CaCdSe8Y4 in F-43m, no. 216 by PBEsol -> average volume per atom 28.8 Å³/atom
HgSe3TeZn3 in Cm, no. 8 by PBEsol -> average volume per atom 25.3 Å³/atom
Co2TiSnO6 in R3 by PBEsol -> average volume per atom 10.6 Å³/atom
D022-TiGa3 in I4/mmm by PBE -> average volume per atom 15.9 Å³/atom [experiment: volume = 15.67 Å³/atom (diffraction)]
ZrPtS2Se2 in Pm by rev-vdW-DF2 -> average volume per atom 21.8 Å³/atom
Ag3Pt in Pm-3m, no. 221 by LDA -> average volume per atom 15.7 Å³/atom
Al2Ru in I4/mmm, no. 139 by PBEsol -> average volume per atom 13.7 Å³/atom
marcasite-type OsP2 by r²SCAN -> average volume per atom 14.8 Å³/atom [experiment: volume = 14.45 Å³/atom (120 K, diffraction)]
InAl2N3 in Cmc21 by r2SCAN+D3(BJ) -> average volume per atom 11.8 Å³/atom
CoNi in Fd-3m by CHGNet 0.3.0 (machine-learned potential) -> average volume per atom 10.8 Å³/atom
CdCrSe2 in R3m, no. 160 by PET-OMat-S (machine-learned potential) -> average volume per atom 27.0 Å³/atom
CoGe2NiSi2 in R-3m, no. 166 by PBEsol -> average volume per atom 13.7 Å³/atom
HfSiO4 in I41/amd by MACE-MPA-0 (machine-learned potential) -> average volume per atom 11.0 Å³/atom [experiment: volume = 10.73 Å³/atom (diffraction)]
HfLa4O14Ti3 in R-3m, no. 166 by MACE-MPA-0 (machine-learned potential) -> average volume per atom 13.4 Å³/atom
HfTa3Se3O5 in Pmm2 by MACE-MPA-0 (machine-learned potential) -> average volume per atom 16.1 Å³/atom
BaO12Sn4Sr3 in P-42m, no. 111 by rigid-ion Morse (force field) -> average volume per atom 13.6 Å³/atom
GeO4Si in Cmmm, no. 65 by MACE-MPA-0 (machine-learned potential) -> average volume per atom 8.9 Å³/atom
W in Im-3m, no. 229 by PBE -> average volume per atom 16.1 Å³/atom [experiment: volume = 15.85 Å³/atom (diffraction)]
rock-salt NSc in Fm-3m, no. 225 by PBE -> average volume per atom 11.4 Å³/atom [experiment: volume = 11.46 Å³/atom (diffraction)]
Ca2Hg3Sr in P-3m1, no. 164 by MACE-MPA-0 (machine-learned potential) -> average volume per atom 29.4 Å³/atom
O4TiZr in Pc, no. 7 by PBEsol -> average volume per atom 10.8 Å³/atom
HfSnGe4Si2O16 in Cm by PBE -> average volume per atom 10.1 Å³/atom
Mo2Si6W in C222, no. 21 by PET-OMat-S (machine-learned potential) -> average volume per atom 13.6 Å³/atom
InO4ScZn in R3m, no. 160 by MACE-MPA-0 (machine-learned potential) -> average volume per atom 13.1 Å³/atom
CuO in P42/mmc by r²SCAN -> average volume per atom 10.8 Å³/atom [experiment: CuO (C2/c): volume = 10.13 Å³/atom (diffraction)]
gamma-InSe by vdW-DF-cx -> average volume per atom 29.8 Å³/atom
Hf2O7Y2 in C2/m, no. 12 by PBEsol -> average volume per atom 16.0 Å³/atom
Si3C in R3m by PBE -> average volume per atom 14.8 Å³/atom
B1 SSr by revPBE+D3(BJ) -> average volume per atom 26.8 Å³/atom [experiment: volume = 27.14 Å³/atom (diffraction)]
C2SiTa in R3m, no. 160 by PBEsol -> average volume per atom 12.2 Å³/atom
Ga3AlN4 in Pm by GFN1-xTB (tight binding) -> average volume per atom 12.8 Å³/atom
PtSiTi in Pnma, no. 62 by PBEsol -> average volume per atom 14.6 Å³/atom